Simulation summary

Compound & Symmetry & Case & Method & Remark & Result & measured \\
\hline
monoclinic NaSbS$_{2}$(001) surface & C2/c & 8.5-Å-thick slab & DFT-HSE06 & - & electron affinity χ 3.68 eV & - \\
hexagonal Ag$_{2}$Al & P$\bar{6}$2m & neutral $\mathrm{V_{Al}}$ (site 2 of 2), 27-atom host supercell, Al-rich regime & r2SCAN+SOC & doubtful: it includes the strain energy of another functional's geometry & formation energy E$_{f}$ 0.36 eV & - \\
Mg3Y2CuAu & Amm2 & - & HISS+SOC & - & atomic volume 23.4 Å3/atom & - \\
orthorhombic Ca$_{2}$Rh$_{4}$AlSi$_{3}$ & C222 & $\mathrm{As_{Si}}$ (4-fold site), substituted fraction x = 1/9 & DFT-HSE06 & - & substitution energy 0.06 eV & - \\
monoclinic MoAl$_{4}$ & Cm & $\mathrm{Bi_{Mo}}$ (11-fold site), substituted fraction x = 1/6 & DFT-HSE06 & - & mean density of states in a window of roughly ±0.4 eV centred on E$_{F}$ 0.216 states/eV per atom & - \\
monoclinic Ga$_{5}$NPAs$_{3}$(010) surface & Cm & 3.8-Å-thick slab & DFT-HSE06 & - & electron affinity χ 3.21 eV & - \\
tetragonal Zr$_{5}$NiZn$_{4}$(110) surface & P4/mmm & 9.2-Å-thick slab & DFT-PBEsol & - & mean density of states in a window of roughly ±0.2 eV centred on E$_{F}$ 1.037 states/eV per atom & - \\
trigonal ZrTiVN$_{3}$ & P3m1 & $\mathrm{Ta_{Zr}}$, substituted fraction x = 1/4 & DFT-PBEsol & doubtful: the cells may differ in a second way, such as a distortion that only some of them made, so their differences needn't come from the stated change & substitution energy 1.29 eV & - \\
Ta2Nb5 & R-3m & (0001) surface, 19.9 Å film & DFT (LDA) & doubtful: it includes the strain energy of another functional's geometry & γ$_{surf}$ 2.90 J/m² & - \\
monoclinic Hf$_{3}$Pd$_{4}$Ge$_{2}$Si$_{2}$ & C2/m & neutral $\mathrm{O_{i}}$, supercell size: 33 atoms, reference: pure elements & MACE-MPA-0 (machine-learned potential) & - & formation energy E$_{f}$ -2.72 eV & - \\
trigonal AuCu$_{2}$Sn$_{3}$ & P$\bar{3}$m1 & neutral $\mathrm{Au_{i}}$, 36-atom supercell & DFT-r2SCAN & - & mean density of states in a window of roughly ±0.4 eV centred on E$_{F}$ 0.296 states/eV per atom & - \\
AuCu5 & - & (10-10) film, about 12 Å thick ({11-20} on the underlying hexagonal axes) & DFT-r2SCAN & - & mean density of states in a window of roughly ±0.2 eV centred on E$_{F}$ 0.271 states/eV per atom & - \\
rhombohedral Hf$_{3}$N$_{4}$(11$\bar{2}$0) surface & R$\bar{3}$m & 8.5-Å-thick slab & DFT-HSE06 & - & theoretical min. direct gap 1.704 eV & bulk Hf3N4 (I-43d): band gap = 2.05 eV (soft X-ray absorption and emission spectroscopy) \\
CuGaAl & P4/nmm & (100) surface, 4.1 Å film & DFT-PBEsol & doubtful & mean density of states in a window of roughly ±0.2 eV centred on E$_{F}$ 0.381 states/eV per atom & - \\
cubic Tl$_{2}$ReCl$_{6}$ & Fm$\bar{3}$m & $\mathrm{O_{Cl}}$, substituted fraction x = 1/24 & DFT-r2SCAN & not the ground state & lattice parameter a 9.870 angstrom; average nearest-neighbor distance at the doped site 1.668 angstrom; change in average atomic volume -0.839 % & - \\
CaPdIn5 & P4/mmm & neutral In-on-Ca antisite, 28-atom cell & DFT-r2SCAN & - & mean density of states in a window of roughly ±0.4 eV centred on E$_{F}$ 0.366 states/eV per atom & - \\